Calculated properties

Compound, Symmetry, Method, Volume per atom [Å3/atom], experimental value
hexagonal La₃SnN, #194, r2SCAN meta-GGA, 27.1, -
rhombohedral BaZr(BO₃)₂, #148, HSE06 hybrid DFT, 13.2, BaZr(BO3)2 (R3c): volume = 13.07 Å³/atom (diffraction)
Nb2Si3Te, P4mm, r2SCAN meta-GGA, 17.1, -
tetragonal Ba₂Gd₂W₆Si₆C₃I, #123, r2SCAN meta-GGA, 19.3, -
cubic Au₂Rh₂O₇, #227, r2SCAN meta-GGA, 11.4, -
monoclinic Ni₄TlPb₄Bi₈, #6, r2SCAN meta-GGA, 28.7, -
triclinic GdAg₁₄Cd₆GaSn₆Te₁₄Se₁₄, #1, r2SCAN+rVV10, 29.8, -
monoclinic PbMg₂O₄, #14, r2SCAN meta-GGA, 12.0, -
NiAs-type MgSe, #194, r2SCAN+rVV10, 20.3, -
rhombohedral Mg₂ScSbO₆, #148, r2SCAN meta-GGA, 11.4, -
Ba7AgAl17Se32, P1, r2SCAN meta-GGA, 29.1, -
Al2SbP, I-42d, r2SCAN+rVV10, 24.4, -
monoclinic Ga₂Se₃, -, HSE06 hybrid DFT, 25.5, volume = 24.56 Å³/atom (diffraction)
TiO3H4F2, P-1, r2SCAN+rVV10, 9.3, -
trigonal CaMgZnAs₂, #156, HSE06 hybrid DFT, 22.2, -
orthorhombic Mn₂Ta₅S₁₀, #20, r2SCAN+rVV10, 17.8, -
MnTi2O6, Pbcn, r2SCAN+U, 9.9, -
hexagonal AlB₂, #191, r2SCAN meta-GGA, 8.5, -
tetragonal Ba₂ZnHfSnO₃, #129, r2SCAN meta-GGA, 19.2, -
trigonal Ba₅Ag₆C₃₂, #162, r2SCAN+rVV10, 14.4, -
Hf3Pt12In, P4/mmm, r2SCAN meta-GGA, 16.1, -
tetragonal KScZrO₄, #113, r2SCAN meta-GGA, 14.4, -
Y2ScTiGe2, Cm, r2SCAN meta-GGA, 22.2, -
tetragonal Zn₂PdO₃, #131, HSE06 hybrid DFT, 12.1, -